DFT results

PBEsol+DMFT gives MgNiO2 [P4/mmm, #123] a calculated electronic band gap of 4.75 eV.
PBEsol predicts that MgSnS2 [P3m1, #156] has a mean atomic volume of 24.1 Å³ per atom.
HSE06+BSE predicts that RbHgScF6 [P312, #149] has a lowest direct exciton binding energy of 2.224 eV, an optical gap (lowest bright exciton) of 3.193 eV and an index of refraction at 589 nm (excitons included) of 1.580.
PBEsol gives Zr2As [I4/mmm, #139] (uniaxial ε_[001] = +2%, ε⊥ = 0) (remark: without LO-TO splitting) a top zone-centre optical mode of 279 1/cm.
PBEsol predicts that CdGa2S4 [I-4] (on the lattice of CoGa2S4) has a minimum optical phonon frequency ω_min at the Γ point (imaginary modes negative) of 81.16 1/cm.
r2SCAN+rVV10 gives RhPt3 [Pmmm] (remark: doubtful) a mean Fermi velocity ⟨vF⟩ of 3.151 10⁵ m/s.
HSE03 gives B1 titanium carbide (-1.5% [001] uniaxial strain) a mean density of states in a window of roughly ±0.2 eV centred on EF of 0.104 states/eV per atom, an E_strained − E_unstrained of 3.535 meV atom⁻¹ and a uniaxial normal stress (compression negative) of -7.970 GPa.
PBEsol gives Sc6Al2O [Fm-3m] a minimum optical phonon frequency ω_min at the Γ point (imaginary modes negative) of 106.1 1/cm, an electron-phonon coupling constant λ of 0.356 and an electronic mean free path at T = 300 K of 3.853 nm.
PBEsol gives silver aluminate [P63/mmc, #194] a mean atomic volume of 11.0 Å³ per atom. In experiments on AgAlO2 (P63/mmc), the volume is 11.09 Å³/atom (diffraction).
PET-OMAD-S (machine-learned potential) gives Ga3P2Sb [P3m1, #156] a mean atomic volume of 22.7 Å³ per atom.
GFN1-xTB (tight binding) predicts that Ga7As6Sb [I-4m2, #119] has a mean atomic volume of 24.8 Å³ per atom.
r2SCAN+D3(BJ) gives Sn4Se3S3 [P2/m, #10] a mean density of states in a window of roughly ±0.4 eV centred on EF of 0.359 states/eV per atom, a highest phonon frequency at q = 0 for the cell used in the calculation of 268.7 1/cm and a mixing energy relative to Sn2Se3 and Sn2S3 in the R-3m structure of 7.635 meV atom⁻¹.